HSEsol+SOC run on Zn₃Zr₂TiN₆ (space group No. 12) finished: computed band gap = 1.95 eV
M11 run on LiO (space group P-62m), at 9 GPa finished: computed band gap = 10.02 eV [lab value: LiO (P63/mmc) at ambient pressure: optical gap = 3.0 eV (powder, 295 K, UV/Vis diffuse reflectance)]
GGA-PBEsol run on CrFe2Si (space group I4/mmm) finished: computed band gap = 0.00 eV
mBJ run on akimotoite (magnesium metasilicate) (space group No. 148), -0.75% uniaxial strain along [1-100] finished: computed band gap = 8.19 eV [lab value: unstrained MgSiO3 (enstatite, Pbca): band gap = 8.8 eV (300 K, normal-incidence specular reflectance)]
HSE run on Sc₃Ru₂Pt (space group No. 123) finished: computed band gap = 0.00 eV
DSH run on Na2SrPbBr6 (space group R3) finished: computed band gap = 6.13 eV
HSE run on AgGaSe₂O₈ (space group No. 12), on the lattice of AgAlSe2O8 finished: computed band gap = 3.29 eV
HSE run on AgLi₂AsS₄ (space group No. 121) finished: computed band gap = 2.55 eV
r2SCAN+D3(BJ) run on CaHN (space group I4mm), on the lattice of SrHN finished: computed band gap = 2.11 eV
PBEsol+D3(BJ)-ATM+SOC run on Fr2TlInBr6 (space group Fm-3m) finished: computed band gap = 1.15 eV
AM05 run on Mg₂AuGaSe₄ (space group No. 121) finished: computed band gap = 0.88 eV
GGA-PBEsol run on lutetium dititanate (space group No. 12), +1.5% uniaxial strain along [001] finished: computed band gap = 3.62 eV